Calculated properties

crystal  symmetry  system  measured  functional  remark  VBM depth below vacuum [eV]
MoSeTe  R3m  sheet, 2 layers  -  LDA  doubtful  5.73
ZnHgCdTe3  P3m1, trigonal  (11-20) facet, 9.0 Å film  -  HSEsol  -  5.66
3R-MoS2  R3m, rhombohedral  sheet, 3 layers  MoS2 (2H monolayer, P63/mmc): ionisation energy 6.02 eV (monolayer, UPS)  r2SCAN  doubtful  5.35
zinc blende InSb  -  (110) facet, 13.9 Å film  ionisation energy 4.77 eV (single crystal, (110) face, photoelectric threshold)  revTPSS  -  4.54
NbP  I41md, tetragonal  (110) facet, 14.2 Å film  -  PBE  -  3.91
ordered Hf0.5Ti0.5O2  P2/c, monoclinic  (001) facet, 10.3 Å film  -  RPBE  -  5.94
B1 PbS  -  (001) facet, 8.9 Å film  PbS (Fm-3m): ionisation energy 5 eV (photoemission threshold)  HSE06  -  4.72
wurtzite InAs  -  (10-10) facet, 11.2 Å film  InAs (F-43m): ionisation energy 5.3 eV (photoemission threshold)  r²SCAN+rVV10  -  5.12
orthorhombic ZnGeN2  Pna21, orthorhombic  (100) facet, 8.2 Å film  -  PBE  -  5.50
corundum-type In2S3  -  (0001) facet, 8.8 Å film  -  PBE  -  6.78
HfSSe  -  sheet  -  r2SCAN  doubtful  6.11
hexagonal LiIO3  -  (10-10) facet, 14.0 Å film  -  WC  -  6.47
AgKSiO3  C2/c, monoclinic  (001) facet, 5.0 Å film  -  PBE  -  4.25
AlScLa2O6  R-3, rhombohedral  (11-20) facet, 11.1 Å film  -  PBEsol  -  5.98
ordered InSe0.5S0.5  P-3m1, trigonal  sheet, 1 layer  -  LDA  doubtful  6.20
ZnMg2O3  P-3m1, trigonal  (11-20) facet, 9.0 Å film  -  r2SCAN  -  4.94
diamond cubic Sn  -  (110) facet, 4.7 Å film, hydrogen-capped  -  PBE  -  4.95
SnTi3S8  P-3m1, trigonal  sheet, 2 layers  -  r²SCAN+rVV10  -  6.38
Bi2Te2Se  -  sheet  -  PBE  -  5.47
Sb2Ge3O9  -  Al substituting for Ge in a sheet, 1 in 6  -  PBEsol  -  6.31
ordered Mg0.5Zn0.5Se  P3m1, trigonal  (11-20) facet, 8.3 Å film  -  r2SCAN  -  6.30
FeSr2H6  Fm-3m, cubic  (111) facet, 4.3 Å film  -  HSE06  doubtful  3.60
ordered PbS0.5Se0.5  P3m1, trigonal  (11-20) facet, 10.1 Å film  -  PBEsol  -  4.44
Mg2CdZn3O6  P31m  (10-10) surface, 9.9 Å film  -  r2SCAN  -  5.93
Rh2O3  R-3c  (0001) surface, 9.3 Å film  -  PBE  -  4.98
Sn2GeSeTe2  P3m1, trigonal  (11-20) facet, 4.3 Å film  -  PBEsol  -  4.67
AlGa2PAs2  I-4m2, tetragonal  (100) facet, 4.0 Å film  -  PBE+D3  -  5.41
beta-GaSe  P63/mmc  sheet, 4 layers  GaSe (P-6m2): ionisation energy 5.4 eV (ultraviolet photoemission in ultrahigh vacuum)  LDA  -  5.28
ordered Sn0.5Ge0.5O2  Cmmm, orthorhombic  (100) facet, 9.7 Å film  -  HSE06@PBE  -  9.11
rutile GeO2  P42/mnm  (100) surface, 4.4 Å film  -  PBEsol  -  8.61
1T-PtSe2  -  sheet, 2 layers  -  rev-vdW-DF2  -  4.97
SnSSe  C2/m, monoclinic  sheet, 3 layers  -  LDA  -  6.24